| Formula | Symmetry | System | Theory | Remark | Result |
|---|---|---|---|---|---|
| monoclinic Rb$_{3}$BaNb$_{4}$(PO$_{4}$)$_{8}$ | C2/m | - | DFT-PBEsol | - | shear modulus 24 GPa; Young's modulus (Y) 58 GPa |
| orthorhombic MgCl$_{2}$·H$_{2}$O | Pnma | - | a hybrid's calculation of manganese's light (HSE06 ΔSCF on r2SCAN+U's structure, scaled to measurement) | - | photon energy of Mn(II) emission 1.815 eV |
| Hg7PtIn32Se24 | P1 | (010) surface | r2SCAN+rVV10 | - | surface energy 0.41 J m-2 |
| orthorhombic Tb(SeO$_{3}$)I | Pnma | - | DFT-HSE06 | 4f levels left out | calculated smallest direct band-gap energy E$_{g}$,dir 4.53 eV |